Calculated properties

Q: What does BLYP give for a (100)-oriented SrAgZnSi2 surface [I-4m2] (8.5 Å thick)?
A: The electronic density of states near the Fermi level (within about 0.2 eV) is 0.371 states/eV per atom.

Q: What does DFT-HSE06 give for a Zn-on-Ag substitution in chalcopyrite AgAlTe2 (1/8 substitution) (remark: doubtful: it includes the strain energy of another functional's geometry)?
A: The substitutional energy is 1.12 eV.

Task: estimate the HSE06+D3(BJ) result for BaV2F12 [P1].
Answer: theoretical lowest direct band-gap energy E_dir 4.981 eV

Q: What does DFT-HSE06 give for KNbO3 [Amm2]?
A: The theoretical electronic band gap is 3.58 eV.

Task: estimate the DFT-HSE06 result for a Sb-on-Te substitution in Ga2Se2Te [I4_1md] (1/6 substitution).
Answer: substitutional energy 1.32 eV

Task: estimate the DFT (LDA) result for a (100)-oriented Zn6S5Te surface [C2] (11.6 Å thick).
Answer: theoretical electronic band gap 1.72 eV

Task: estimate the TM result for Au8MgIn15 [F-43m] (remark: doubtful).
Answer: electronic density of states near the Fermi level (within about 0.4 eV) 0.316 states/eV per atom

Task: estimate the DFT-PBEsol result for a (100)-oriented PbFCl-type NdSeF surface (6.0 Å thick).
Answer: VBM depth below vacuum 4.83 eV

Q: What does DFT-HSE06 give for a (100)-oriented Au4In2SnSb surface [I4/mmm] (11.2 Å thick)?
A: The theoretical electronic band gap is 0.00 eV.

Q: What does DFT-HSE06 give for CaNi2Zn3 [P6/mmm]?
A: The electronic density of states near the Fermi level (within about 0.4 eV) is 0.393 states/eV per atom.

Q: What does DFT-PBEsol give for Se substituting for O in Li2CuO2 [C2/m] (1 in 12) (remark: doubtful: the moment doesn't fit the electron count, so bands are partly filled on this k-mesh)?
A: The electronic density of states near the Fermi level (within about 0.4 eV) is 0.248 states/eV per atom, the spin polarisation in the vicinity of the Fermi level is -18.17 %, the net μ_spin per cell is 4.233 μ_B and the maximum site-projected spin moment is 0.536 μ_B.

Q: What does optB88-vdW give for Mn6IrCo [P-6m2]?
A: The electronic density of states near the Fermi level (within about 0.4 eV) is 1.129 states/eV per atom.

Task: estimate the HLE17 result for a Br-on-Te substitution (site 2 of 2) in WMoSe2Te2 [P-3m1] (1/16 substitution).
Answer: theoretical highest occupied to lowest unoccupied eigenvalue gap 0.000 eV

Task: estimate the DFT-PBEsol result for a neutral missing Ca atom in CaCoGa4 [Pmma] (24-atom supercell).
Answer: electronic density of states near the Fermi level (within about 0.4 eV) 0.452 states/eV per atom

Task: estimate the r2SCAN+rVV10 result for a (010)-oriented Pt2NiCuAl6 surface [Cm] (6.2 Å thick).
Answer: work function 4.73 eV

Task: estimate the DFT (LDA) result for a Hg-on-Tl substitution in a sheet of CaTlI3 (1/6 substitution).
Answer: net μ_spin per cell 1 μ_B and maximum site-projected spin moment 0.456 μ_B

Q: What does HSEsol give for a (110)-cut slab of Ti2NbSb (approximately 10 Å thick, indexed in the ordered unit cell, with Bi on the outermost Sb sites)?
A: The theoretical electronic band gap is 0.00 eV.

Q: What does DFT-r2SCAN give for Ni3Ge4 [C2/m]?
A: The V/N is 14.0 A^3/atom.

Task: estimate the DFT-r2SCAN result for La3Rh2In2Ga [Amm2].
Answer: bulk elastic modulus 61 GPa

Task: estimate the r2SCAN+D3(BJ) result for LiScSi2O6 [C2/c].
Answer: V/N 10.9 A^3/atom
When it is measured, the volume is 11.02 Å³/atom (diffraction).

Task: estimate the MS0 result for a (110)-oriented orthorhombic RuB2 surface (4.9 Å thick).
Answer: work function 5.21 eV

Q: What does DFT-PBEsol give for a neutral Si-on-Ta antisite in ZrTiTa2Si8 [Amm2] (36-atom supercell) (remark: doubtful: it relaxed to a cell whose proportions differ from the given one's by over 8%)?
A: The electronic density of states near the Fermi level (within about 0.4 eV) is 0.379 states/eV per atom.

Q: What does DFT-PBEsol give for SrMgZnCuSi2 [C2/m]?
A: The ΔEf is -0.30 eV per atom.

Q: What does vdW-DF3-opt1 give for a Pb-on-Pd substitution in PdTe5 [P2/m] (1/4 substitution) (remark: doubtful: it includes the strain energy of another functional's geometry)?
A: The substitutional energy is 0.87 eV.